DFT results

When CuSnY in #194 is calculated with DFT (r2SCAN), the mass per unit volume is 6.92 g/cm^3, the ΔE vs. competing phases is 72 meV/atom, the crystal binding energy relative to isolated atoms is 4.36 eV atom⁻¹ and the density of states at the Fermi energy is 0.45 per eV per atom.
As measured, O8P2Rb2V (P212121) has a volume of 16.04 Å³/atom (diffraction). We ran r2SCAN+U on O8P2Rb2V in #62 and found that its mean atomic volume is 16.5 Å³ per atom.
When LaLiSe2 in #166 is calculated with DFT (r2SCAN), the magnetic moment is 0.00 μB/atom.
We ran r2SCAN+U on FeNa4O5 in #12 and found that its mean atomic volume is 11.4 Å³ per atom.